Within PBEsol, Cd3BeSeTe3 in #156 is found to have an average electron effective mass of 0.09 m0.
chalcopyrite AgGaSe2 in #122 (at p = 2 GPa) was studied in PBEsol, where its calculated electronic band gap equals 0.31 eV. When AgGaSe2 (I-42d) at ambient pressure is measured, the band gap is 1.8 eV (powder, optical band gap).
Within HSE06, Ti8Cr in I4/mmm is found to have a cell volume per atom of 16.6 Å^3/atom.
Within MACE-MPA-0 (machine-learned potential), V4AuAlGe2 in P-6m2 is found to have a ΔE_f of 0.02 eV/atom.
Within PET-OMat-S (machine-learned potential), Mo3Cu in Pm-3n is found to have a cell volume per atom of 14.9 Å^3/atom.
MnP-type NiSi was studied in r2SCAN, where its maximum first-shell bond length around nickel equals 2.695 angstrom.
Within HSE06, Sn3Ge3Se5Te in #99 (+1.6% (001) biaxial strain, out-of-plane dimension fixed) is found to have a calculated electronic band gap of 0.55 eV.
Within r2SCAN, In3GaAl3Sb7 in #160 is found to have a cell volume per atom of 31.8 Å^3/atom.
Within PBEsol, CoCr2Se4 in #12 (biaxially strained by +3% in the (001) plane) is found to have an a-axis length of 12.70 angstrom, a unit-cell parameter b of 3.705 angstrom, a cell length c of 6.119 angstrom, a density of 6.374 g/cc, an average nearest-neighbour interatomic distance of 2.452 angstrom and a shortest Se–X distance (X in the first shell) of 2.391 angstrom.
Within r2SCAN, CoNi2Si3 in P4/mmm is found to have a ΔE_f of -0.27 eV/atom.
Within vdW-DF-cx, Ba3SrAu2O in C2/m (+1% uniaxial strain along [010], other dimensions held) is found to have a DOS within ~0.2 eV of E_F of 0.745 states/eV per atom.
Within PBEsol, CeRuBiO in P4/nmm is found to have a DOS within ~0.2 eV of E_F of 2.089 states/eV per atom, a spin polarization ratio near the Fermi energy of 74.17 %, a G_H of 36.02 GPa, a Hill Young's modulus E_H of 95.32 GPa, a C11 of 156.0 GPa and a C12 of 89.04 GPa.
Within optB88-vdW, Al2GeSe in #122 (-2.4% (001) biaxial strain, out-of-plane dimension fixed) is found to have an average electron effective mass of 0.35 m0.
Sc2CrMnCSi2 in #8 (ordering with Cm symmetry, 33% of pairs unlike) was studied in PBEsol, where its cell volume per atom equals 13.7 Å^3/atom.
Al5P2AsSb2 in #44 (at p = 3 GPa) was studied in r2SCAN, where its directional harmonic mean hole mass ⟨1/m_h*⟩⁻¹ equals 0.275 m0.
α-PbO in #129 (applied [100]–[001] shear of +4.5%) was studied in HSE06, where its average electron effective mass equals 0.33 m0.
MnCo4In3 in #166 (biaxially strained by +0.5% in the (0001) plane) was studied in PBEsol, where its cell volume per atom equals 13.8 Å^3/atom.
Ta5Nb3 in #123 (biaxially strained by +0.75% in the (001) plane) was studied in SevenNet-l3i5 (machine-learned potential), where its ΔE vs. the undeformed cell equals 1.055 meV per atom and its ⟨σ_∥⟩ (tension positive) equals 1.220 GPa.
Within PET-OMat-S (machine-learned potential), K2SCl4Br2 in #139 is found to have a ΔE_f of -1.08 eV/atom.
O in P42/mnm (at 8 GPa) was studied in LDA, where its largest on-site spin moment equals 0.481 μ_B.
Within r2SCAN+D3(BJ), C6F4BrNO in #4 is found to have a ΔE_f of -0.50 eV/atom.
PbNb2O6 in Pmma (on the lattice of BaNb2O6) was studied in r2SCAN (remark: doubtful: two programs disagree under PBEsol), where its average distance from the Pb site to its 6 nearest neighbors equals 2.733 angstrom.
Within r2SCAN+rVV10, ReVS2Se2 in #187 (constrained to the ZrVS2Se2 lattice) is found to have a net spin moment of 0.31 Bohr magnetons per atom.
SeO2 in #4 was studied in DSH, where its calculated electronic band gap equals 5.26 eV.
Al6NP4As in #156 was studied in optB86b-vdW, where its cell volume per atom equals 19.3 Å^3/atom.
Na3YCl6 in #148 was studied in HSE06, where its calculated min. direct gap equals 6.975 eV.
Within r2SCAN, LiScPdGe in #215 (-1.5% (111) biaxial strain, out-of-plane dimension fixed) is found to have an average nearest-neighbour interatomic distance of 2.623 angstrom, a shortest Ge–X distance (X in the first shell) of 2.450 angstrom and a maximum first-shell bond length around germanium of 2.806 angstrom.
W3Ni in #223 (constrained to the Cr3Ni lattice) was studied in r2SCAN, where its net spin moment equals 0.00 Bohr magnetons per atom.
Within PBEsol, KSbF6 in R-3 is found to have a C33 of 24.68 GPa, a C44 of 6.50 GPa, an isotropic Poisson ratio (VRH) of 0.295, a speed of sound (longitudinal, polycrystalline) of 2.471 km/s, an aggregate shear-wave velocity V_S of 1.332 km/s and a Debye characteristic temperature from elastic data of 177.0 K.
Within HSE06, GaIn3AlN5 in #160 (ε_[11-20] = -2.25%, uniaxial) is found to have a calculated min. direct gap of 1.072 eV, a ΔE vs. the undeformed cell of 4.426 meV per atom and an axial stress under uniaxial loading (tensile positive) of -4.690 GPa.
Within TM, SnC in P-6m2 (remark: doubtful: it includes the strain energy of another functional's geometry) is found to have an energy difference ΔE with respect to the R3m phase of 741.4 meV per atom.
Within r2SCAN, Ta5W2 in #12 (-1.5% (001) biaxial strain, out-of-plane dimension fixed) is found to have an average nearest-neighbour interatomic distance of 2.734 angstrom, a shortest W–X distance (X in the first shell) of 2.712 angstrom and a maximum first-shell bond length around tungsten of 2.796 angstrom.